Calculated properties

* Ta4CrW3N4 (I4mm), ε_biax = +3% in the (001) plane: PBEsol atomic volume 12.4 Å3/atom
* Fe5Ge (P-3m1): PBEsol atomic volume 11.1 Å3/atom
* PbSrTi2O6 (P4/mmm), at a pressure of 2 GPa: r2SCAN atomic volume 12.0 Å3/atom
* HfMn2As2 (I4/mmm), ε_biax = +1% in the (110) plane: HSE06 (remark: doubtful: the run may have ended in a false, metastable or unconverged electronic or spin state) atomic volume 14.5 Å3/atom
* MgHg2Zn3Te6 (P3m1), ε_biax = -3.6% in the (10-10) plane: PBEsol atomic volume 29.9 Å3/atom
* Cd4ScAlO7 (P63/mmc): r2SCAN atomic volume 13.9 Å3/atom
* Sr5Ba (P4/mmm): PBEsol atomic volume 52.3 Å3/atom
* CdSn3S3Te (R3m): PET-OMat-S (machine-learned potential) atomic volume 33.2 Å3/atom
* ordered Ag4Al1.5Ga1.5 (Pm), Pm ordering, 67% unlike pairs: PET-OMat-S (machine-learned potential) atomic volume 17.4 Å3/atom
* CdSe (P63/mmc): OFR2 atomic volume 22.8 Å3/atom [observed: CdSe (P63mc): volume = 28.05 Å³/atom (diffraction)]
* ScCu2Zn (P4/mmm), P4/mmm ordering, 33% unlike pairs: PET-OMAD-S (machine-learned potential) atomic volume 14.4 Å3/atom
* Ag2NiGeSe4 (I-4), spins alternating (110) planes: HSE06 (remark: doubtful) atomic volume 24.7 Å3/atom
* Mg3Sn4GeO8 (Pm): rev-vdW-DF2 atomic volume 16.2 Å3/atom
* ScH3 (R-3c), at a pressure of 10 GPa: r2SCAN atomic volume 8.7 Å3/atom
* C4H4N8 (P21/c), at a pressure of 1 GPa: rVV10 atomic volume 9.6 Å3/atom [observed: C4H4N8 (P21/c) at ambient pressure: volume = 10.39 Å³/atom (93 K, diffraction)]
* MnFePd2Ni4 (P4/mmm), ε_biax = +0.5% in the (001) plane: PBEsol atomic volume 12.0 Å3/atom
* Pd2Zn3 (P-3m1), +2% biaxial strain in the (0001) plane: LDA atomic volume 15.4 Å3/atom
* Mg2Pd (Fm-3m): LDA atomic volume 19.8 Å3/atom
* ordered Sn0.25Si0.75Te2 (C2): MACE-MPA-0 (machine-learned potential) atomic volume 36.1 Å3/atom
* Cu2O (Fm-3m): SevenNet-0 (machine-learned potential) atomic volume 11.6 Å3/atom [observed: Cu2O (Pn-3m): volume = 12.97 Å³/atom (diffraction)]
* ZrCr3Al2C2 (P3m1): LDA atomic volume 11.9 Å3/atom
* Ag3AsO4 (R3c), uniaxial strain ∥ [11-20]: +0.5%: PBEsol atomic volume 14.2 Å3/atom [observed: unstrained Ag3AsO4 (P-43n): volume = 14.31 Å³/atom (diffraction)]
* HfMnRhRu (P-42m): PBEsol atomic volume 15.0 Å3/atom
* AgCu2BiF8 (I-4), uniaxial strain ∥ [110]: -2.4%: r2SCAN atomic volume 13.3 Å3/atom